DFT results

When HfNi3(0001) (R-3m) (film 6.3 angstroms in thickness) is calculated with r2SCAN meta-GGA, the surface energy is 2.40 J/m2. We ran HSE06@PBE on the (100) surface of HInO2 (Pmn21) (6.7 Å film) and found that its computed band gap is 3.13 eV. In experiments on HInO2 (Pmn21), the optical gap is 3.7 eV (at an unstated temperature, by diffuse reflectance, on a powder). We ran PET-OMat-S (machine-learned potential) on YScAlN3 (C2/c) (remark: doubtful: the cell and its end members may not have kept one structure) and found that its energy of mixing from Sc2AlN3 and Y2AlN3 in the Immm structure is 31.13 meV/atom. When V(O)^× (next to 1 Ti) in orthorhombic barium metatitanate (30-atom cell, chemical potentials of the pure elements) is calculated with DFT (PBE), the defect formation energy is 5.31 eV. When ordered In0.5Ga0.5Se0.5Te0.5 (P3m1) is calculated with PBE+D3(BJ), the lattice constant a is 4.053 Å and the lattice constant c is 16.49 Å. When AlB2N3(100) (I-4m2) (film 8.1 angstroms in thickness) is calculated with PBEsol+D3 (remark: doubtful: it includes the strain energy of another functional's geometry), the surface energy is 2.83 J/m2. We ran DFT (PBE) on ordered Hg0.2Mg0.8S (Cm) and found that its computed widest gap near the Fermi level is 1.364 eV and its computed gap between filled and empty levels is 1.364 eV. We ran DFT (PBE) on ordered Mg0.5Zn0.5O(11-20) (P3m1) (film 8.2 angstroms in thickness) and found that its electron affinity is 3.67 eV.